Calculated properties

DFT (r2SCAN) run on SrIrRhO6 [P312] (remark: without LO-TO splitting) finished: highest Γ-point phonon frequency = 690 cm-1
PET-OMAD-S (machine-learned potential) run on B3AlAsSb3 [P3m1] (remark: without LO-TO splitting) finished: highest Γ-point phonon frequency = 618 cm-1
DFT (r2SCAN) run on ordered Cs0.25Rb0.25K0.5CdAs [C2/m], +1.2% [001] uniaxial strain (remark: without LO-TO splitting) finished: highest Γ-point phonon frequency = 198 cm-1
DFT-PBEsol run on LaPtNiZn [R3m] (remark: doubtful: differences from other cells or methods may come from unequal k-meshes, smearings or other settings; without LO-TO splitting) finished: highest Γ-point phonon frequency = 232 cm-1
SevenNet-l3i5 (machine-learned potential) run on TaW2MoCo2 [Fmm2] (remark: without LO-TO splitting) finished: highest Γ-point phonon frequency = 313 cm-1
DFT (LDA) run on tetradymite-type Sb2SeTe2 (remark: without LO-TO splitting) finished: highest Γ-point phonon frequency = 180 cm-1 [lab value: highest zone-centre phonon = 168 cm⁻¹ (rhombohedral tetradymite-type, 300 K, polarised micro-Raman)]
DFT-PBEsol run on NiGaO3 [P6_3/mmc], biaxial ε∥ = -0.5%, (11-20) plane (remark: without LO-TO splitting) finished: highest Γ-point phonon frequency = 721 cm-1
DFT-PBEsol run on wurtzite boron nitride, biaxial ε∥ = +1%, (11-20) plane (remark: without LO-TO splitting) finished: highest Γ-point phonon frequency = 1103 cm-1 [lab value: unstrained BN (hexagonal, AA' stacking, P63/mmc): highest zone-centre phonon = 1366 cm⁻¹ (Raman spectroscopy)]
SevenNet-l3i5 (machine-learned potential) run on Sr4OSe3 [R-3m] (remark: without LO-TO splitting) finished: highest Γ-point phonon frequency = 304 cm-1
DFT-PBEsol run on ordered MgTe0.25Se0.75 [Pm-3m] (remark: without LO-TO splitting) finished: highest Γ-point phonon frequency = 277 cm-1
PET-OMat-S (machine-learned potential) run on ordered Ga0.5Al0.25In0.25As0.75Sb0.25 [Cm], biaxial ε∥ = +2%, (100) plane (remark: without LO-TO splitting) finished: highest Γ-point phonon frequency = 317 cm-1
DFT-PBEsol run on Cs2TiCl4Br2 [C2/m], with the lattice vectors of Cs2HfCl4Br2 (remark: without LO-TO splitting) finished: highest Γ-point phonon frequency = 322 cm-1
DFT (LDA) run on TiGe3 [I4/mmm] (remark: without LO-TO splitting) finished: highest Γ-point phonon frequency = 221 cm-1
DFT (r2SCAN) run on Ni5PdB6 [Cm] (remark: without LO-TO splitting) finished: highest Γ-point phonon frequency = 776 cm-1
DFT-PBEsol run on ilmenite-type MgGeO3 [R-3], -1.5% biaxial strain in the (10-10) plane (remark: without LO-TO splitting) finished: highest Γ-point phonon frequency = 709 cm-1 [lab value: unstrained MgGeO3 (R-3): highest zone-centre phonon = 722 cm⁻¹ (powder, Raman and infrared spectroscopy)]
HSE12 run on Sr2CrNbO6 [C2/m], under an applied pressure of 6 GPa (remark: not the ground state; without LO-TO splitting) finished: highest Γ-point phonon frequency = 905 cm-1